Computed values

Mo$_2$WZr$_3$N$_6$ [No. 156], P = 15 GPa / PBE / mean atomic volume 10.7 Å3/atom
Pd$_2$SrAs$_2$ [No. 139] / PBE / mean atomic volume 20.4 Å3/atom
TaNbC2 [P3m1] / MACE-MPA-0 (machine-learned potential) / mean atomic volume 11.3 Å3/atom
rocksalt vanadium monocarbide [No. 225], P = 6 GPa / PBEsol / mean atomic volume 8.6 Å3/atom [expt.: VC (Fm-3m) at ambient pressure: volume 9.14 Å³/atom (diffraction)]
Sn3PtS7Se [R3m], +1% uniaxial strain along [0001] / PBEsol / mean atomic volume 23.1 Å3/atom
NiPtMn$_6$N$_2$ [No. 123], (001) biaxial strain, ε = +2.4% / LDA / mean atomic volume 10.2 Å3/atom
4H-germanium [No. 194] / SCAN / mean atomic volume 22.9 Å3/atom [expt.: Ge (Fd-3m): volume 22.64 Å³/atom (298 K, diffraction)]
SiC [P3m1], at 0.5 GPa / GFN1-xTB (tight binding) (remark: doubtful: it relaxed to a cell whose proportions differ from the given one's by over 8%) / mean atomic volume 11.8 Å3/atom [expt.: SiC (24-layer polytype, R3m) at ambient pressure: volume 10.37 Å³/atom (diffraction)]
PbGaIn$_{10}$ [No. 5] / AM05 / mean atomic volume 26.0 Å3/atom
Pt$_2$GeSi [No. 31], (001) biaxial strain, ε = +3% / PET-MAD-S 1.6 (machine-learned potential) / mean atomic volume 16.3 Å3/atom
FeAuCoGe$_2$ [No. 51] / PBE / mean atomic volume 14.9 Å3/atom
TiHf$_3$N$_4$ [No. 221] / PBE / mean atomic volume 11.3 Å3/atom